{"compound": "CaAuIn", "space_group": "Pnma", "method": "DFT-PBEsol", "V/N [Å³ per atom]": 23.3, "expt.": "volume 23.72 Å³/atom (diffraction)"}